monoclinic Sc6BiSb2Se3 (space group C2/m) / GGA-PBEsol / cell volume per atom 22.2 Å³ per atom
triclinic CsPbInBrCl5 (space group P1) / GGA-PBEsol / cell volume per atom 36.5 Å³ per atom
monoclinic Sb4As2Te3Se (space group Cm) / r2SCAN+D3(BJ) / cell volume per atom 29.4 Å³ per atom
tetragonal Pd2SeS (space group P42) / PET-MAD-S 1.6 (machine-learned potential) / cell volume per atom 18.6 Å³ per atom
hexagonal Y2Pt3Cu (space group P63/mmc) / GGA-PBEsol / cell volume per atom 17.7 Å³ per atom
Sn3BiTe4 (space group R-3m) / r²SCAN / cell volume per atom 32.5 Å³ per atom
monoclinic HfPt3S8 (space group C2/m) / r2SCAN+D3(BJ) / cell volume per atom 20.2 Å³ per atom
MgScZrIr (space group F-43m) / SevenNet-l3i5+D3(BJ) (machine-learned potential) / cell volume per atom 18.3 Å³ per atom
hexagonal RuRh3 (space group P63/mmc) / GGA-PBEsol / cell volume per atom 13.5 Å³ per atom
monoclinic Tl2PdHgCl6 (space group C2/m) / HSE / cell volume per atom 31.4 Å³ per atom
InB2P2As (space group P3m1) / GGA-PBEsol / cell volume per atom 16.1 Å³ per atom
Y3RhAgPdGa3 (space group P-6) / HSE / cell volume per atom 19.9 Å³ per atom
orthorhombic Y2Au (space group Pnma) / r²SCAN / cell volume per atom 26.4 Å³ per atom [observed: volume = 26.05 Å³/atom (293 K, diffraction)]
tetragonal Ti2TaNbN4 (space group I4/mmm) / MACE-MPA-0 (machine-learned potential) / cell volume per atom 10.2 Å³ per atom
rock-salt HgPo / GGA-PBEsol / cell volume per atom 29.2 Å³ per atom [observed: volume = 30.52 Å³/atom (diffraction)]
HfGeN2O (space group Cc) / MACE-MPA-0 (machine-learned potential) / cell volume per atom 17.1 Å³ per atom
monoclinic Mn2FePtNiPd7 (space group Cm) / PET-OMat-S (machine-learned potential) / cell volume per atom 14.6 Å³ per atom
orthorhombic BaNiGe (space group Cmce) / r²SCAN / cell volume per atom 25.2 Å³ per atom [observed: BaNiGe (Pnma): volume = 25.03 Å³/atom (293 K, diffraction)]
AlCl3 (space group R-3) / rVV10 / cell volume per atom 22.4 Å³ per atom [observed: AlCl3 (C2/m): volume = 22.09 Å³/atom (diffraction)]
orthorhombic ZrSnO4 (space group Pmma) / rigid-ion Morse (force field) / cell volume per atom 12.4 Å³ per atom
monoclinic Ba2SnP2 (space group P21/c) / PET-MAD-S 1.6 (machine-learned potential) / cell volume per atom 32.0 Å³ per atom
monoclinic PbSi7C2 (space group Cm) / GGA-PBEsol (remark: doubtful: it relaxed to a cell whose proportions differ from the given one's by over 8%) / cell volume per atom 17.3 Å³ per atom
orthorhombic Pd3In2Sb (space group Cmcm) / GGA-PBEsol / cell volume per atom 19.8 Å³ per atom
monoclinic In3Se2 (space group C2/m) / GGA-PBEsol / cell volume per atom 26.0 Å³ per atom
tetragonal Ba2AgSbO6 (space group I4/m) / HSE / cell volume per atom 14.5 Å³ per atom
orthorhombic IrCoRhAl4 (space group Amm2) / r²SCAN / cell volume per atom 14.1 Å³ per atom
monoclinic YLuSc2InN5 (space group C2) / GGA-PBEsol / cell volume per atom 12.5 Å³ per atom
Tl8Al (space group C2/m) / HSE / cell volume per atom 29.0 Å³ per atom
NaO (space group Immm) / r2SCAN+rVV10 / cell volume per atom 12.7 Å³ per atom [observed: NaO (P-62m): volume = 12.48 Å³/atom (diffraction)]
tetragonal TaNi2Al5 (space group I4/mmm) / GGA-PBEsol / cell volume per atom 13.7 Å³ per atom
rhombohedral MoGeO2 (space group R-3m) / r2SCAN+rVV10 / cell volume per atom 11.6 Å³ per atom
monoclinic BaZrAs2O8 (space group C2/m) / HSE / cell volume per atom 16.3 Å³ per atom